Computed values

At the DFT (PBEsol) level, AlB3As4 in R3m (fixed AlB3P4 cell) shows a calculated bandgap of 0.00 eV.
According to r2SCAN+D3(BJ)-ATM, RbScC2S4O2 in P-1 (remark: doubtful) has an effective mass of electrons of 1.10 m_0.
According to HSE06 hybrid DFT, PtCu3Al4 in P4/mmm (remark: without LO-TO splitting) has a top zone-centre optical mode of 367 cm^-1.
According to DFT (PBEsol), Cu2TeS in Cmc21 has an E_form of -0.03 eV atom⁻¹.
At the DFT (PBEsol) level, V6CO2 in P-31m shows a minimum optical phonon frequency ω_min at the Γ point (imaginary modes negative) of 165.7 cm^-1, a ρ_ph(300 K) in the ab plane of 56.32 micro-ohm cm, a c-axis electron-phonon resistivity at 300 K of 40.51 micro-ohm cm, an electron-phonon interaction constant lambda of 0.665 and an electronic mean free path ℓ at 300 K of 2.077 nm.
According to r2SCAN meta-GGA, K3NaCl4 in Cmmm has a unit cell dimension a of 8.699 Å, a unit-cell edge length b of 12.27 Å, a cell length c of 4.334 Å, a crystallographic density D_x of 2.026 g/cm^3 and an average distance from each atom to its closest neighbor of 3.009 Å.
According to GFN1-xTB (tight binding), ordered Ge0.4Sn0.6 in R3m has a G_Hill of 8.50 GPa, an E_Hill of 24.42 GPa, an elastic stiffness coefficient c11 of 75.51 GPa, an elastic stiffness coefficient c12 of 69.33 GPa, an elastic stiffness coefficient c13 of 42.76 GPa and an elastic stiffness coefficient c33 of 107.6 GPa.
At the rev-vdW-DF2 level, CsAgC2 in P4/mmm (remark: doubtful) shows a reciprocal of the direction-averaged inverse hole effective mass of 0.926 m_0.
According to mBEEF, Mg2GaBiO6 in R3 (remark: doubtful: the cell isn't fully relaxed) has an effective mass of electrons of 0.38 m_0.
According to r2SCAN+SOC, Zr2Pd3Ag in P4mm has a calculated bandgap of 0.00 eV.
According to DFT (PBEsol), NiCu2Sn2 in P-6m2 has a minimum optical phonon frequency ω_min at the Γ point (imaginary modes negative) of 87.23 cm^-1.
At the r2SCAN meta-GGA level, W2CuNi in P4/mmm shows a bulk resistivity × MFP, basal plane of 6.909 10⁻¹⁶ Ω m² and a ρ_0λ along c of 11.16 10⁻¹⁶ Ω m².
At the r2SCAN meta-GGA level, Cd2Zn2S3Se in Pmm2 shows a minimum optical phonon frequency ω_min at the Γ point (imaginary modes negative) of 45.19 cm^-1, a Tr(κ_L)/3 at 300 K of 8.976 W/(m·K) and an isotopically pure lattice thermal conductivity κ_pure at 300 K, averaged over x, y and z of 9.306 W/(m·K).
According to r2SCAN meta-GGA, Ga3Al4As7 in I-4m2 has an E_form of -0.56 eV atom⁻¹.
According to OFR2, MgIn2 in P-62m (remark: doubtful: it includes the strain energy of another functional's geometry) has an E_form of -0.03 eV atom⁻¹.
According to HSE06+D3, GaTe in R-3m has a calculated E_g (direct) of 1.254 eV. Experiment gives GaTe (P63/mmc) a smallest direct gap of 1.45 eV (film, optical transmission).
According to PET-OMat-S (machine-learned potential), Sc2MnNiAu8 in I4/mmm has a minimum optical phonon frequency ω_min at the Γ point (imaginary modes negative) of 31.72 cm^-1.
At the MACE-MPA-0+D3(BJ) (machine-learned potential) level, InGaAsSb in Pmm2 (uniaxially strained by -1.5% along [100]) (remark: without LO-TO splitting) shows a top zone-centre optical mode of 236 cm^-1.
According to DFT (PBEsol), Cs5CuO2Te in P4/mmm (remark: doubtful) has a reciprocal of the direction-averaged inverse hole effective mass of 2.177 m_0.
According to r2SCAN meta-GGA, WCuSe2 in P63mc has a crystallographic density D_x of 9.393 g/cm^3, an average distance from each atom to its closest neighbor of 2.465 Å, a unit cell dimension a of 3.306 Å, a cell length c of 15.14 Å and a W-site bond length averaged over the 7 nearest neighbours of 2.671 Å.
According to HSE06 hybrid DFT, Pb5SnS4Se2 in P-3m1 has a calculated E_g (direct) of 0.607 eV.
According to r2SCAN meta-GGA, YScO4 in Cm ((010) in-plane biaxial strain of +2%) has a longest Y bond length in the first coordination shell of 2.392 Å and a lattice strain Δd/d_0 of the (010) planes of -2.116 %.
At the HSE06 hybrid DFT level, HfV3C4 in Pm-3m shows a bulk modulus K of 303 GPa.
According to r2SCAN meta-GGA, LiVS3 in Cm (remark: without LO-TO splitting) has a top zone-centre optical mode of 555 cm^-1.
At the DFT-LDA level, ScZn2SbS6 in R3 shows a reciprocal of the direction-averaged inverse hole effective mass of 0.802 m_0.
According to DFT (PBEsol), Ga2NP in R3m (-3% biaxial strain in the (0001) plane) (remark: without LO-TO splitting) has a top zone-centre optical mode of 628 cm^-1.
According to r2SCAN meta-GGA, CsRbH2I4 in I422 has an effective mass of electrons of 0.70 m_0.
At the SCAN level, B6Si in R-3m shows a mean density of states in a window of roughly ±0.4 eV centred on E_F of 0.101 states/eV per atom.
According to BEEF-vdW, MgCd4Te3S2 in Cm has a volume per atom of 32.1 Å^3/atom.
At the WC level, Ti4GeC2Sb in P-6m2 shows a mean density of states in a window of roughly ±0.2 eV centred on E_F of 0.566 states/eV per atom.
At the DD-RSH-CAM level, ordered Ga0.4Al0.6P in Cm shows a calculated E_g (direct) of 2.779 eV.
At the r2SCAN+SOC level, Ga4AlInN4SbP in Cm shows an E_form of -0.23 eV atom⁻¹.